compound	symmetry	system	functional	remark	result	expt.
Mo2SeTe3	P3m1	Bi substituting for Se, 1 in 4	r2SCAN+D3(BJ)-ATM	-	substitutional energy 1.95 eV	-
orthorhombic Fe₄SeTe₃	Amm2	two-dimensional (2D) nanosheet, 1 layer thick	LDA	doubtful	DOS within ~0.2 eV of E_F 0.679 states/eV per atom; spin polarisation in the vicinity of the Fermi level -33.85 %	-
trigonal In₂GaN₃	P3m1	(112̄0) surface plane, 6.8 Å thick	PBE+D3(BJ)	-	CBM depth below vacuum 4.53 eV	-
orthorhombic Pd₂SnGe	Pmn2₁	-	LDA	-	DOS within ~0.4 eV of E_F 0.271 states/eV per atom	-
gamma-TiAl	P4/mmm	(110) surface, 12.0 Å film	PBE	-	mean nearest-neighbour (NN) spacing 2.802 Å; film thickness measured between the outermost atomic centers 9.960 Å; separation of the closest pair of atoms 2.791 Å	-
tetragonal MgCu₂ZrC₂	P4/mmm	neutral Mg on the Zr site (MgZr), simulation box of 24 atoms	PBE	-	DOS within ~0.4 eV of E_F 0.435 states/eV per atom	-
TiRh	R-3m	-	PBEsol	-	E_f -0.48 eV/atom	TiRh (phase not stated): formation enthalpy -143 kJ/mol (calorimetry at 1400 K, high-temperature mixing calorimetry)
hexagonal WVS₂Se₂	P6̄m2	-	PBE	-	DOS within ~0.4 eV of E_F 0.237 states/eV per atom; spin polarisation in the vicinity of the Fermi level -12.04 %; highest spin moment of any atom 1.065 Bohr magnetons	-
orthorhombic Mg₃ZnO₄	Amm2	-	PBE	-	average volume per atom 12.8 A^3/atom	-
CrSi2-type TaGe₂	-	(0001) surface plane, 6.8 Å thick	vdW-DF-cx	-	DOS within ~0.2 eV of E_F 0.663 states/eV per atom	-
trigonal In₃PAsSb	P3m1	-	PBE	doubtful: it includes the strain energy of another functional's geometry	E_f -0.15 eV/atom	-
tetragonal YInN₂	I4₁/amd	(001) surface plane, 11.6 Å thick	LAK	doubtful: it includes the strain energy of another functional's geometry	surface energy 0.95 J/m^2	-
orthorhombic ZrPtGe₂	Pmn2₁	(100) surface plane, 4.1 Å thick	r2SCAN	doubtful: it includes the strain energy of another functional's geometry	surface energy 1.18 J/m^2	-
triclinic Cd₈ZnHg₃S₂Se₁₀	P1	-	PBE	-	average volume per atom 28.8 A^3/atom	-
tetragonal SrZn₂Ag	P4/mmm	(110) surface plane, 4.9 Å thick	RPBE	-	DOS within ~0.2 eV of E_F 0.572 states/eV per atom	-
zinc-blende CdTe	F4̄3m	(110) surface plane, 11.5 Å thick	HSE06@PBE	-	VBM depth below vacuum 5.64 eV	ionisation energy 5.8 eV ((110) face)